Simulation summary

At the DFT-r2SCAN level, orthorhombic Hf$_2$TiNbSi$_8$ (C222) shows a mean density of states in a window of roughly ±0.4 eV centred on E$_F$ of 0.251 states/eV per atom. At the r²SCAN+D3(BJ)+SOC level, Au12Ag3Ga (P4/mmm) shows a mean density of states in a window of roughly ±0.4 eV centred on E$_F$ of 0.310 states/eV per atom. At the DFT-PBEsol level, a neutral Cu interstitial in UO2 (Fm-3m) (24-atom cell) (remark: doubtful) shows a mean density of states in a window of roughly ±0.4 eV centred on E$_F$ of 1.444 states/eV per atom and a spin polarisation near the Fermi level of 87.36 %. At the r²SCAN+rVV10 level, orthorhombic Ni$_5$In$_3$Sn$_2$ (Cmcm) shows a mean density of states in a window of roughly ±0.4 eV centred on E$_F$ of 0.412 states/eV per atom. According to DFT-r2SCAN, tetragonal Hf$_2$PdNi$_9$ (P4/mmm) has a mean density of states in a window of roughly ±0.4 eV centred on E$_F$ of 0.780 states/eV per atom, a spin polarisation near the Fermi level of -48.28 % and a maximum atom-resolved spin moment of 0.772 μB. According to DFT-r2SCAN, monoclinic Sn$_6$GaGe$_8$C$_3$ (Cm) (near configuration) has a mean density of states in a window of roughly ±0.4 eV centred on E$_F$ of 0.117 states/eV per atom. At the DFT-HSE06 level, SrNiO3 (R-3m) shows a mean density of states in a window of roughly ±0.4 eV centred on E$_F$ of 0.282 states/eV per atom and a maximum atom-resolved spin moment of 1.025 μB. At the DFT (LDA) level, Mg substituting for Mn (site 1 of 2) in WMn2 (P63/mmc) (1 in 24) shows a mean density of states in a window of roughly ±0.4 eV centred on E$_F$ of 1.286 states/eV per atom. According to DFT-HSE06, Al substituting for Zn in Y2CuZnAs2O2 (P-4m2) (1 in 4) has a mean density of states in a window of roughly ±0.4 eV centred on E$_F$ of 0.140 states/eV per atom. According to vdW-DF, a neutral Ba-on-Ir antisite defect ($\mathrm{Ba_{Ir}}$) in hexagonal BaIr$_2$Ga$_9$ (P6/mmm) (supercell of 24 atoms) has a mean density of states in a window of roughly ±0.4 eV centred on E$_F$ of 0.392 states/eV per atom. According to DFT-PBEsol, Ca substituting for Gd in GdNi2 (Fd-3m) (12.5% Ca) has a mean density of states in a window of roughly ±0.4 eV centred on E$_F$ of 0.728 states/eV per atom, a spin polarisation near the Fermi level of -0.61 %, a total magnetic moment per cell of 49.22 μB and a maximum atom-resolved spin moment of 6.988 μB. According to DFT-r2SCAN, a neutral Fe vacancy (site 1 of 4) in Ti3Fe8Al (P3m1) (36-atom cell) (remark: doubtful) has a mean density of states in a window of roughly ±0.4 eV centred on E$_F$ of 0.599 states/eV per atom, a spin polarisation near the Fermi level of -16.48 %, a total magnetic moment per cell of 39.76 μB and a maximum atom-resolved spin moment of 2.676 μB. At the DFT-HSE06 level, tetragonal LaAuGa$_5$ (P4/mmm) shows a mean density of states in a window of roughly ±0.4 eV centred on E$_F$ of 0.317 states/eV per atom. At the DFT-HSE06 level, tetragonal TiNb$_3$ (P4/mmm) shows a mean density of states in a window of roughly ±0.4 eV centred on E$_F$ of 1.254 states/eV per atom. According to DFT-r2SCAN, La substituting for Y in Y3Ni2AuIn3 (P31m) (1 in 9) has a mean density of states in a window of roughly ±0.4 eV centred on E$_F$ of 0.591 states/eV per atom. At the DFT-r2SCAN level, W2Pd (P4/nmm) shows a mean density of states in a window of roughly ±0.4 eV centred on E$_F$ of 0.794 states/eV per atom, a modulus of rigidity (Hill average) of 46.85 GPa, a polycrystalline Young's modulus (Hill) of 133.1 GPa, a C11 of 354.0 GPa, a C12 of 285.2 GPa and a C13 of 215.6 GPa. According to MS0, rhombohedral Sn$_2$Si$_5$C$_6$Ge (R3m) has a mean density of states in a window of roughly ±0.4 eV centred on E$_F$ of 0.088 states/eV per atom. According to DFT-PBEsol, a Zn-for-Co substitution ($\mathrm{Zn_{Co}}$) in monoclinic La$_3$Co$_2$Sn$_7$ (P2/m) (site fraction 1/4) has a mean density of states in a window of roughly ±0.4 eV centred on E$_F$ of 0.524 states/eV per atom. At the r²SCAN+SOC level, a Ga-for-Sn substitution ($\mathrm{Ga_{Sn}}$) (site 1 of 2) in tetragonal Pd$_{12}$CuSn$_3$ (P4/mmm) (site fraction 1/6) shows a mean density of states in a window of roughly ±0.4 eV centred on E$_F$ of 0.690 states/eV per atom. At the HSE12 level, tetragonal HfPd$_6$In (P4/mmm) shows a mean density of states in a window of roughly ±0.4 eV centred on E$_F$ of 0.166 states/eV per atom. At the DFT-PBEsol level, Mn3Sn (Fm-3m) (remark: not the ground state) shows a mean density of states in a window of roughly ±0.4 eV centred on E$_F$ of 1.326 states/eV per atom, a spin polarisation near the Fermi level of 23.28 % and a maximum atom-resolved spin moment of 2.563 μB. In experiments on Mn3Sn (P63/mmc), the ordered moment is 2.54 μB (single crystal, for Mn, single-crystal neutron diffraction at 300 K). According to DFT-PBEsol, orthorhombic MgPd$_5$Ga$_2$ (Fmmm) has a mean density of states in a window of roughly ±0.4 eV centred on E$_F$ of 0.357 states/eV per atom. At the DFT-HSE06 level, hexagonal Mg$_3$Hf$_3$Zr (P6$_3$/m) shows a mean density of states in a window of roughly ±0.4 eV centred on E$_F$ of 0.662 states/eV per atom. According to optPBE-vdW, a Hg-for-Al substitution ($\mathrm{Hg_{Al}}$) (next to 6 Al and 6 Co) in rhombohedral Co$_3$CuAl$_3$ (R3m) (with 8.33% mercury) has a mean density of states in a window of roughly ±0.4 eV centred on E$_F$ of 0.768 states/eV per atom, a spin polarisation near the Fermi level of -38.10 % and a maximum atom-resolved spin moment of 1.653 μB.